Computed values

Compound & Symmetry & Functional & Remark & Energy of formation [eV/atom] & measured \\
\hline
La3Ru2Pb3 & C2/m & HSE06 hybrid DFT & - & -0.56 & - \\
TaSc$_2$N$_3$O & Immm & HSE06 hybrid DFT & - & -1.58 & - \\
PbClI & Pnma & r2SCAN+rVV10 & - & -1.23 & - \\
AlPt$_3$ & I4/mcm & RPA@PBEsol & doubtful: it includes the strain energy of another functional's geometry & -0.72 & AlPt3 (P4/mbm): formation enthalpy -280 kJ/mol (quoted from the de Boer 1988 and Pretorius 1991 compilations) \\
CdPbSe$_2$ & P3m1 & DFT-LDA & - & -0.36 & - \\
ordered Hf$_{0.75}$Ti$_{0.25}$O$_2$ & Pm-3m & r2SCAN+D3(BJ) & - & -3.68 & - \\
rhombohedral indium(II) selenide & - & RPA@r2SCAN & - & -0.62 & formation enthalpy -118 kJ/mol (rhombohedral, 298 K) \\
CoCrW & Imma & r2SCAN meta-GGA & - & 0.19 & - \\